First-principles data

Calculations on the oxidative attack of H$_{2}$O$_{2}$ on the Si–Si bond of Si(SiH$_{3}$)$_{2}$(OH)–SiH$_{3}$ (a cluster representing silicon) in water (no further explicit waters, etchant at 1 mol/L, one-step oxidation) with LC-ωPBE-D3(BJ)/SMD//B3LYP-D4 (remark: this method missed its lab check; a closed shell was kept, though an open one is lower) yield a Gibbs energy of the transition state relative to the separated reactants (2 Si-O bonds form, Si-Si breaks, O-O breaks and H transfer, 25 °C) of 180.7 kJ/mol.

Calculations on an isolated pair of neutral Cl and Se atoms (lowest electronic state found, relative to the separate atoms) with scalar-relativistic PBE0 (remark: not checked against measurements) yield an interaction energy (0.5 Å apart) of 1138.0 eV, an interaction energy (0.6 Å apart) of 626.1 eV, an interaction energy (0.7 Å apart) of 373.4 eV, an interaction energy (0.8 Å apart) of 238.6 eV, an interaction energy (0.9 Å apart) of 157.3 eV and an interaction energy (1 Å apart) of 104.0 eV.

With ωB97M-V//r2SCAN+rVV10, we obtain for the reaction Zr* + 4 F* + 2 Hacac(g) → Zr vacancy + ZrF2(acac)2(g) + 2 HF(g) at a top Zr atom (originally bonded to already come out onto the surface, 6.4 Å from its site, and has 6 F) on fluorinated ($\bar{1}$11) facet of m-ZrO$_{2}$ carrying 18.0 F per square nanometre (in a rebuilt form of the surface, 1.33 nm² cell) (remark: r2SCAN+rVV10 missed its lab check on which materials etch; the surface has many rebuilt forms, and lower ones may exist; the surface is metastable, as it has a lower form) an overall reaction energy per atom removed of 1.93 eV.

With DFT-r2SCAN, we obtain for an O atom (bonded to 2 In, 1 Ga and 1 Zn; 3.67 Å from the defect) at interstitial H (charge -1; as a hydroxyl; nearest metals Ga at 2.6 Å, Zn at 2.6 Å, Zn at 2.8 Å, In at 2.9 Å and In at 3.1 Å) in amorphous InGaZnO$_{4}$ (remark: not checked against measurements; a learned potential made the glass; metals trap two of the electrons, and in HSE06 such forms are almost never as stable as charge +1; without the cell's charged background, about 0.2 eV higher per unit of positive charge; with the core hole its sign may differ) an initial-state O 1s binding-energy shift (relative to its element's mean in the defect-free film) of -0.06 eV and an initial-state O 1s binding-energy shift (relative to the same atom without the defect) of -0.01 eV.

With rev-vdW-DF2//r2SCAN+rVV10, we obtain for the reaction Mo(CO)6 → Mo(CO)5* + CO* (dissociative adsorption) on clean Mo(110) (1.12 nm² cell) (remark: r2SCAN+rVV10 missed its lab check on barriers; a higher saddle may lie on the way; the saddle covers only a later part of the step) an activation barrier (from the start of the path) of 0.05 eV, a transition-state energy (relative to the separated reactants) of -4.72 eV and a reverse barrier of 0.37 eV.

Calculations on P21/c ZrO$_{2}$ with 3.12% of the cations replaced by Zn and 3.12% by Mo (stress-free, one quasi-random Zr30ZnMoO64 cell) with DFT (LDA) (remark: not checked against measurements) yield a mean optical permittivity of 5.46.

Calculations on LuCoC2 (Amm2) (axes a < b < c) with RPBE yield a lattice constant a of 3.495 Å, a lattice constant b of 4.500 Å and a lattice constant c of 5.983 Å. When it is measured, a = 3.423, b = 4.489, c = 5.992 Å (orthorhombic CeNiC2-type, 298 K, Amm2 setting, single crystal XRD, on the paper's own axes).

With DFT-r2SCAN, we obtain for an O atom (bonded to 1 In, 1 Ga and 1 Zn at 1.82 to 2.15 Å) in amorphous In-Ga-Zn oxide (In:Ga:Zn = 2:1:1) (defect-free, quenched sample 1) (remark: such values missed their lab check; a learned potential made the glass) a quadrupole coupling C_Q of ¹⁷O of 3.75 MHz and a field-gradient asymmetry η of 0.66.

Calculations on the Fe$_{Si}$ defect in beta-Si$_{3}$N$_{4}$ (P6$_{3}$/m, No. 176) (charge +1, spin 5/2, about Cs symmetry, nucleus: Si with 4 N at 1.71 to 1.76 Å, 3.23 Å from the atom with the most spin) with DFT-HSE06 (remark: a state with opposed spins is lower; not HSE06's ground state) yield a net spin on the atom (in its Voronoi cell) of 0.009 electrons, a net s spin on the atom (in its PAW sphere) of -0.003 electrons, a net p spin on the atom (in its PAW sphere) of -0.004 electrons and a net d spin on the atom (in its PAW sphere) of 0.008 electrons.

With RPBE on r2SCAN geometries, we obtain for the Ti$_{Mo}$ defect in MoN (Pnma, No. 62) (remark: not checked against measurements; the perfect host can distort, which makes this less sure) a solution energy (against bulk Ti and bulk Mo) of -2.32 eV.

With RPBE-D3//r2SCAN+rVV10, we obtain for MeNH2 adsorbed on hydroxylated monoclinic HfO2(-111), with 2.3 terminal OH and 2.3 bridging OH per nm² (coverage 0.76 per nm², intact) (remark: not checked against measurements) an adsorption energy (negative if bound) of -1.39 eV.

With B3LYP-D4/C-PCM, we obtain for the first transition state in the aqueous cleavage of the Si-O bond of Si(OSiH3)2(OH)-OSiH3 (a cluster model of SiO2) by HF with HCl (3 further explicit waters, etchant at 1 mol/L, its parts already together, associative path; at this point: Si-F forms and 3 H transfers) a Si-O distance (bond to the leaving group) of 1.629 Å, a magnitude of the imaginary frequency of 199 cm-1, a Si-F distance (forming bond) of 2.161 Å and an angle between the forming bond and the bond to the leaving group of 83 degrees.

With PBEsol (partly with r2SCAN force constants) + T-matrix and Boltzmann transport, we obtain for the La$_{Si}$ defect in 4H-SiC (P6$_{3}$mc, No. 186) (4H polytype, quasi-cubic (k) Si site, charge -1, no free-carrier scattering, averaged over directions) (remark: the same calculation in r2SCAN missed its lab check on dopants that give free carriers; the defect's scattering is probably a little low; from a small supercell, whose images affect the defect strongly) a lattice thermal conductivity at 300 K (1e17 defects/cm³) of 421 W/(m K), a lattice thermal conductivity at 300 K (1e18 defects/cm³) of 394 W/(m K), a lattice thermal conductivity at 300 K (1e19 defects/cm³) of 288 W/(m K) and a lattice thermal conductivity at 300 K (1e20 defects/cm³) of 121 W/(m K).

Calculations on a C atom (bonded to H and 2 C) of intact adsorbed acetylacetone (enol) on clean α-Al$_{2}$O$_{3}$(0001) slab (coverage 0.73 per nm²) with r2SCAN ΔSCF on r2SCAN+rVV10 geometries (remark: not checked against measurements; at best metastable, as a reacted form is lower) yield an initial-state part of the C 1s shift (relative to C bonded to H and 2 C in gaseous Hacac) of 1.53 eV.

Calculations on a Zn atom (bonded to 4 O at 1.92 to 2.05 Å) in amorphous In-Zn oxide (In:Zn = 1:2) (defect-free, quenched sample 1) with LAK on r2SCAN geometries (remark: such values missed their lab check; a learned potential made the glass) yield a quadrupole coupling C_Q of ⁶⁷Zn of 20.0 MHz.

With r2SCAN+rVV10, we obtain for Hf$_{0.5}$Zr$_{0.5}$O$_{2}$:Ga (Pca2₁, 6.25% cation-site substitution, 1.56% of O sites vacant for charge balance) ((001) film at +1% biaxial strain, one quasi-random Hf15Zr15Ga2O63 cell, uniform polarization reversal through the tetragonal structure) (remark: not checked against measurements; the tetragonal structure is distorted) a switching barrier of 41.7 meV per formula unit, an energy of the reversed state relative to the start, with the dopants left in place of 32.6 meV per formula unit and a spontaneous polarization (half the charge switched along c) of 41.1 μC/cm².

With harmonic transition-state theory on optB88-vdW//rev-vdW-DF2, we obtain for the reaction CoH(PF3)* → CoH* + PF3* on Co(0001) (remark: the same calculation in rev-vdW-DF2 missed its lab check on barriers) a log10 of the backward rate constant in s⁻¹ (300 °C, per site at unit coverages) of 9.1.

With LAK + defect scattering theory, we obtain for substitutional O (O_Ni) in the off-centre configuration in NiSi$_{2}$ (Fm$\bar{3}$m, No. 225) (remark: not checked against measurements; the real crystal may never be dilute in its defects) a residual resistivity in the dilute limit of 37.4 μΩ cm per at.%.

Calculations on the gas-phase oxidative addition Ir(MeCp) + NH3 → IrH(MeCp)(NH2) with PBE0-D3(BJ)//ωB97X-D3(BJ) (remark: the same calculation in ωB97M-V missed its lab check on activation energies; strong spin-orbit coupling is left out) yield an activation enthalpy at 298 K (from separated reactants, triplet path) of -78.6 kJ/mol.

With DFT-r2SCAN, we obtain for a Ga atom (bonded to 5 O; 3.55 Å from the defect) at an O vacancy holding one H (charge +1; as H on metal; the missing O was bonded to 3 Ga and 1 Zn; nearest metals Ga at 1.8 Å, Ga at 2.2 Å, Ga at 2.3 Å, Zn at 2.3 Å and Ga at 2.9 Å) in amorphous In-Ga-Zn oxide (In:Ga:Zn = 1:3:2) (remark: such values missed their lab check; a learned potential made the glass; the sign means little, as η is near 1) a quadrupole coupling C_Q of ⁷¹Ga of -5.5 MHz and a field-gradient asymmetry η of 0.93.

With RPBE on r2SCAN+rVV10 geometries, we obtain for a lone Bi atom on free-standing graphene with a V3 trivacancy (remark: the same calculation in r2SCAN+rVV10 missed its lab check) a binding energy (at its deepest site, against the free atom, positive if bound) of 3.35 eV, an energy relative to the free atom (at the transition state for passing through) of -0.15 eV, an energy relative to an adatom on the pristine sheet (at its deepest site) of -3.46 eV and an energy relative to an adatom on the pristine sheet (at the transition state for passing through) of -0.26 eV.

Calculations on an O atom (bonded to 1 In and 2 Ga; to 2 In and 2 Ga without the defect; 3.91 Å from the defect) at interstitial H (charge -1; as H on metal; nearest metals In at 1.9 Å, In at 1.9 Å, Ga at 2.5 Å, Ga at 2.6 Å and In at 3.2 Å) in amorphous indium gallium oxide with an atomic In:Ga ratio of 2:1 with HSE06 on r2SCAN geometries (remark: such values missed their lab check; a learned potential made the glass; usually not the lowest form at this charge; includes a lasting rearrangement of the glass) yield a quadrupole coupling C_Q of ¹⁷O of 3.88 MHz.

With DFT-PBEsol, we obtain for perovskite CdZrO3 (stress-free, space group R3c, pseudocubic axes a ≤ b ≤ c, single domain at 0 K and fixed strain) (remark: not checked against measurements) a lowest principal static permittivity of 25.9, a middle principal static permittivity of 25.9 and a highest principal static permittivity of 34.1.

Calculations on one HCl molecule in carbon-doped oxide (SiCOH) with one CH3 per Si (amorphous Si$_{22}$C$_{22}$O$_{33}$H$_{66}$ model) (at one cell's lowest site, centred 2.51 Å from the nearest atom of the undisturbed glass, closest contact H to O 1.82 Å, at rest) with r2SCAN+rVV10 (remark: the glass is a bond-switching model) yield a Bader charge of the molecule of -0.03 e, a bond length in the molecule of 1.303 Å, a largest displacement of an atom of the glass of 0.39 Å and a strain energy of the glass of 0.04 eV.

Calculations on polar orthorhombic (Pca21) ZrO2 with Al on 6.25% of the cation sites, compensating vacancies on 1.56% of the O sites and uncompensated vacancies on 1.56% of the O sites (stress-free, one quasi-random Zr30Al2O62 cell, single domain, axis 1 the long one and 3 along the polarization as counted from fluorite) with DFT (LDA) (remark: not checked against measurements) yield a piezoelectric constant e33 of -1.36 C/m², a piezoelectric constant e31 of -0.58 C/m², a piezoelectric constant e32 of -1.39 C/m², a piezoelectric constant e15 of -0.13 C/m² and a piezoelectric constant e24 of 0.99 C/m².

Calculations on Rh(C2H4)2(acac) adsorbed on Rh(211) precovered with 11.2 B per nm² (1.78 nm² cell, acac: acetylacetonate) with rev-vdW-DF2 yield a shortest bond from adsorbate Rh to surface Rh of 2.88 Å, a shortest bond from adsorbate C to surface Rh of 2.16 Å, a shortest bond from adsorbate O to surface Rh of 2.10 Å, a longest Rh-C bond length within the adsorbate of 2.14 Å, a longest C-C bond length within the adsorbate of 1.52 Å and a longest Rh-O bond length within the adsorbate of 2.10 Å.

Calculations on one CH4 molecule in hydrogenated amorphous silicon nitride (a-SiN:H, 20 at.% H, Si$_{44}$N$_{62}$H$_{26}$ supercell) (at one cell's lowest site, centred 1.91 Å from the nearest atom of the undisturbed glass, closest contact H to H 1.91 Å, at rest) with r2SCAN+rVV10 (remark: the glass is a bond-switching model) yield a harmonic wavenumber of the guest with the glass held still (13th highest mode) of 310 cm-1, a harmonic wavenumber of the guest with the glass held still (14th highest mode) of 220 cm-1 and a harmonic wavenumber of the guest with the glass held still (15th highest mode) of 160 cm-1.

Calculations on interstitial C at the Al$_{3}$Sc(111)/O-terminated α-quartz SiO$_{2}$(0001) interface (most stable site, one solute atom per 0.87 nm², matched at 3:4 surface cells, rotated by 30°, SiO2 strained by 1.7% and 1.7%) with DFT-r2SCAN (remark: an idealized interface, with no sites tried inside the SiO2; the partner has distorted; a lower structure may exist) yield a shortest C-Al distance from the solute of 1.99 Å, a shortest C-Sc distance from the solute of 2.25 Å and a Voronoi volume of the C solute of 11.4 Å³.

Calculations on the O$_{i}$–H$_{i}$ complex in bixbyite In$_{2}$O$_{3}$ (Ia$\bar{3}$, No. 206) (in its lowest form at each charge) with DFT-HSE06 (remark: not checked against measurements) yield a change in formation energy at a hydrostatic volume change of -1.5% (charge -1, Fermi level at the valence band top) of 195 meV, a change in formation energy at a hydrostatic volume change of +1.5% (charge -1, Fermi level at the valence band top) of -192 meV, a change in formation energy at -2% biaxial strain in the (001) plane in the most favourable orientation (charge -1, Fermi level at the valence band top) of 246 meV, a change in formation energy at +2% biaxial strain in the (001) plane in the most favourable orientation (charge -1, Fermi level at the valence band top) of -278 meV, a change in formation energy at -1% strain under uniaxial stress along [110] in the most favourable orientation (charge -1, Fermi level at the valence band top) of 6 meV and a change in formation energy at +1% strain under uniaxial stress along [110] in the most favourable orientation (charge -1, Fermi level at the valence band top) of -79 meV.

Calculations on gaseous CrOBr⁻ (quintet, anion of: bromooxochromium) with ωB97X-D3(BJ) yield a harmonic wavenumber (mode 1 of 3 in ascending order) of 104 cm-1, a harmonic wavenumber (mode 2 of 3 in ascending order) of 250 cm-1 and a harmonic wavenumber (mode 3 of 3 in ascending order) of 871 cm-1.

Calculations on the reaction Ru(tmm)(CO)2* → Ru(tmm)(CO)* + CO* on Ru(10-15) (tmm: trimethylenemethane) with harmonic transition-state theory on r2SCAN+rVV10//rev-vdW-DF2 (remark: the same calculation in rev-vdW-DF2 missed its lab check on barriers) yield a log10 of the forward rate constant in s⁻¹ (200 °C) of 10.7, a log10 of the forward rate constant in s⁻¹ (300 °C) of 11.2, a log10 of the forward rate constant in s⁻¹ (400 °C) of 11.6 and a log10 of the backward rate constant in s⁻¹ (300 °C, per site at unit coverages) of 8.6.

Calculations on the reaction Al-N + HBr → Al-Br + H-N of one molecule with one Al-N bond in a-AlN (at one 2.06 Å bond picked as typical, with the attacked Al bonded to 4 N, and the leaving N to 5 Al at angles of 90°, 96°, 110° and 154° to the bond) with PBE0-D3(BJ) on r2SCAN+rVV10 geometries (remark: the same calculation in r2SCAN+rVV10 missed its lab check on reaction energies; a learned potential made the glass; other bonds change too; the search is unsure in glasses with a metal; the molecule falls apart with no barrier; the attacked bond doesn't fully break; includes a lasting rearrangement of the glass) yield a reaction energy (from the free gas and the empty glass, negative if favourable) of 2.87 eV.